Calculated properties

Ti2Al3Pt3 (R-3m) by EAM (force field) => bulk modulus K 131 GPa
GeSn3TeSe3 (Imma), Imma order with 50% unlike pairs by PET-OMAD-S (machine-learned potential) => bulk modulus K 56 GPa
NpTe (Pm-3m) by MACE-MPA-0 (machine-learned potential) => bulk modulus K 67 GPa; vs measured: NpTe (Fm-3m): bulk modulus = 62 GPa
K2AlH5 (P4/mmm) by r2SCAN => bulk modulus K 22 GPa
InAl5P2As4 (P3m1) by PET-OMAD-S (machine-learned potential) => bulk modulus K 69 GPa
MgCuAgI4 (Ama2) by PET-OMat-S (machine-learned potential) => bulk modulus K 14 GPa
AuGeSb (P2_13) by PET-MAD-S 1.6 (machine-learned potential) => bulk modulus K 89 GPa
W2HfS5Te (Cm) by PET-MAD-S 1.6+D3(BJ) (machine-learned potential) => bulk modulus K 40 GPa